Calculated properties

- ReTaSe3Te (space group P3m1, No. 156), at 1.5 GPa: SCAN density of states within about 0.2 eV of the Fermi energy 0.532 states/eV per atom, spin polarisation of the electronic states near the Fermi level -2.18 %
- Pt2CoSi6 (space group P-3m1, No. 164): RPBE computed bandgap 0.00 eV
- Ti3SiO8 (space group P2/m, No. 10), -3.6% biaxial strain in the (001) plane, other dimensions held: GFN1-xTB (tight binding) computed lowest direct band-gap energy E_dir 1.435 eV
- BaSrTi2O6 (space group Amm2), -4.5% uniaxial strain along [001]: DFT-PBEsol (remark: without LO-TO splitting) highest optical phonon frequency at Γ 693 cm^-1
- ReVO4 (space group Cmcm, No. 63): DFT-r2SCAN maximum site-projected spin moment 1.700 μB
- Sn2Zr2SSe7, nanosheet, +1.2% uniaxial strain in its plane, at right angles to a shortest lattice vector: WC density of states within about 0.2 eV of the Fermi energy 0.198 states/eV per atom
- Ge3Si3N8 (space group C2, No. 5), +1.6% biaxial strain in the (001) plane: PBEsol+D3(BJ) computed bandgap 2.70 eV
- TiHfSr2O6 (space group Pmm2, No. 25): DFT-PBEsol softest optical mode frequency at q = 0 (negative if unstable) -143.6 cm^-1
- Hg4SeTe3 (space group P3m1, No. 156): DFT-PBEsol elastic tensor component C44 11.39 GPa, VRH Poisson's ratio 0.360, aggregate compressional wave velocity V_P 2.779 km s⁻¹, v_t (polycrystal) 1.300 km s⁻¹, Debye temperature Θ_D from the average sound velocity 135.5 K
- AlH3 (space group R-3c), -1.6% biaxial strain in the (0001) plane: DFT-PBE softest optical mode frequency at q = 0 (negative if unstable) 304.6 cm^-1
- MnCrSb2 (space group Pnnm, No. 58), on the lattice of CrMnAs2: DFT-PBEsol magnetic moment 0.96 Bohr magnetons per atom
- Zn4CsAs3 (space group P4/mmm, No. 123): DFT-r2SCAN calculated density 5.525 g/cc, nearest-neighbor distance averaged over all atoms 2.670 Å, cell parameter a 4.172 Å, lattice parameter c 10.69 Å, average nearest-neighbor distance at the 20-coordinate Cs site 4.045 Å [experimental value: a = 4.179, c = 10.571 Å (200 K, diffraction)]
- magnesium titanate (space group R-3c, No. 167), at 6 GPa: DFT-PBEsol volume per atom 9.9 Å³/atom [experimental value: MgTiO3 (R-3) at ambient pressure: volume = 10.25 Å³/atom (diffraction)]
- antifluorite Na2Se (space group Fm-3m), +2% uniaxial strain along [001], other dimensions held: GW (G0W0 from PBE) computed bandgap 3.38 eV
- GeTiO4 (space group Pmmm), on the lattice of GeSiO4: DFT-r2SCAN computed lowest direct band-gap energy E_dir 2.277 eV
- K2NiF4-type MgK2F4: DFT-PBE formation enthalpy -3.11 eV per atom
- Bi4SeTe5 (space group Cm, No. 8): PBE+D3(BJ) volume per atom 31.8 Å³/atom
- MoW3S8 (space group P-6m2, No. 187), at 2 GPa: GFN1-xTB (tight binding) volume per atom 16.6 Å³/atom
- Hf4VC5 (space group R-3m): optB88-vdW (remark: doubtful: it includes the strain energy of another functional's geometry) formation enthalpy -0.96 eV per atom
- Pb2LaTaO6 (space group Pmm2), at 1.5 GPa: DFT-PBEsol computed bandgap 1.77 eV
- Mo2WZrSi4 (space group Pmm2, No. 25): RPBE density of states within about 0.2 eV of the Fermi energy 0.501 states/eV per atom
- GeSi3 (space group R3m, No. 160), at 4 GPa: GFN1-xTB (tight binding) computed bandgap 0.25 eV
- strontium carbide-I, +1.5% uniaxial strain along [110]: HSE06@PBE computed lowest direct band-gap energy E_dir 3.752 eV
- NbRuSr2O6 (space group I4/m, No. 87), -0.5% biaxial strain in the (001) plane: MACE-MPA-0 (machine-learned potential) volume per atom 13.0 Å³/atom
- Cu4BiAs3S4 (space group Pm): SevenNet-l3i5 (machine-learned potential) softest optical mode frequency at q = 0 (negative if unstable) 27.91 cm^-1
- La2LiNaSe4 (space group P4/mmm, No. 123): PET-OMAD-S (machine-learned potential) (remark: without LO-TO splitting) highest optical phonon frequency at Γ 170 cm^-1
- GeWTe3, nanosheet, on the lattice of GeCrTe3: DFT-PBE electron affinity χ 4.30 eV
- AlPd3Zr2Cl2 (space group I-4m2, No. 119): PBE+D3(BJ) volume per atom 19.9 Å³/atom
- HgCl2 (space group R-3m): rev-vdW-DF2 softest optical mode frequency at q = 0 (negative if unstable) 66.41 cm^-1
- octalithium plumbate (space group R-3, No. 148), -1.6% uniaxial strain along [0001]: DFT-PBEsol m_e* 0.69 m_e
- 1T-platinum diselenide, +3% biaxial strain in the (0001) plane: PBE+D3(BJ) volume per atom 20.2 Å³/atom [experimental value: unstrained PtSe2 (P-3m1): volume = 20.18 Å³/atom (diffraction)]
- Ga2TeSe (space group P-6m2, No. 187), +2.4% biaxial strain in the (0001) plane, other dimensions held: DFT (LDA) softest optical mode frequency at q = 0 (negative if unstable) 13.88 cm^-1